First-principles data

Crystal & Symmetry & Case & Theory & Remark & Result & measured \\
\hline
cubic Ga$_{4}$P$_{3}$N & P$\bar{4}$3m & Si$_{\mathrm{N}}$ center, 1 in every 4 substituted & DFT (PBEsol) & doubtful & density of states within about 0.4 eV of the Fermi level 0.137 states/eV per atom & - \\
tetragonal WCoSi$_{4}$ & P4/mmm & neutral W$_{\mathrm{i}}$ center, 24-atom supercell & DFT (PBEsol) & - & density of states within about 0.4 eV of the Fermi level 0.377 states/eV per atom & - \\
Re3MoO12 & P4/mmm & - & WC & - & density of states within about 0.4 eV of the Fermi level 0.200 states/eV per atom & - \\
Fe2AlB2 & Cmmm & - & AM05 & - & density of states within about 0.4 eV of the Fermi level 0.533 states/eV per atom; spin polarisation near the Fermi level -8.57 %; largest spin moment on one atom 1.179 μB & ordered moment 1.3 μB (for Fe, 8 K, neutron powder diffraction) \\
tetragonal ThRu$_{2}$ & I4$_{1}$/amd & biaxially strained by +1% in the (001) plane & DFT (r2SCAN) & - & density of states within about 0.4 eV of the Fermi level 1.049 states/eV per atom & - \\
CoPtNi2Si4 & P21/m & - & DFT (r2SCAN) & - & density of states within about 0.4 eV of the Fermi level 0.269 states/eV per atom & - \\
rhombohedral PdAu & R$\bar{3}$m & - & DFT-LDA & doubtful & density of states within about 0.4 eV of the Fermi level 0.640 states/eV per atom & - \\
orthorhombic LiAg$_{3}$Pd$_{2}$H$_{4}$ & Amm2 & - & DFT (PBE) & doubtful: it relaxed to a cell whose proportions differ from the given one's by over 8% & density of states within about 0.4 eV of the Fermi level 0.141 states/eV per atom; highest zone-centre vibration of the computed cell 1592 cm⁻¹; energy of mixing from Li2PdH2 and Ag2PdH2 in the I4/mmm structure -7.402 meV/atom & - \\